| Compound | Symmetry | Functional | Formation energy [eV per atom] | experimental value |
|---|---|---|---|---|
| L12 Pd3Pb | - | r²SCAN | -0.32 | formation enthalpy = -118 kJ/mol (give or take 0.032, by direct synthesis calorimetry) |
| Ba1 I4 O12 Pd1 | #1 | r2SCAN+rVV10 | -0.78 | - |
| B6 P1 | #166 | PBE+D3 | -0.30 | formation enthalpy = -129.7 kJ/mol (298 K, from white phosphorus; uncertainty up to 25 kcal/mol; assumed Debye temperature used, vapour equilibrium) |
| In3 Ru1 | #136 | B3LYP | -0.29 | - |
| zero-dimensional perovskite Cs4PbBr6 | #167 | revPBE | -1.59 | - |
| barite-type SrSO4 | - | PET-OMat (a learned potential that was trained on PBE), at its own relaxed structure and not DFT's | -2.21 | formation enthalpy = -1453.2 kJ/mol, or -2.5102 eV/atom (celestite, 298 K) |
| α-WB | I41/amd | r2SCAN+D4 | -0.41 | formation enthalpy = -66.1 kJ/mol (tetragonal, 298 K) |
| chalcopyrite CuFeS2 | - | B3LYP | -0.63 | formation enthalpy = -194.9 kJ/mol (chalcopyrite, 298 K) |
| wurtzite CdSe | #186 | rev-vdW-DF2 | -0.57 | formation enthalpy = -143.1 kJ/mol (α, 298 K) |
| θ-CuAl2 | - | rev-vdW-DF2 | -0.17 | formation enthalpy = -0.139 eV/atom (θ) |
| B2 IrAl | #221 | rev-vdW-DF2 | -0.93 | formation enthalpy = -185.5 kJ/mol (powder, direct synthesis calorimetry) |
| L12 NbRh3 | - | vdW-DF-cx | -0.55 | - |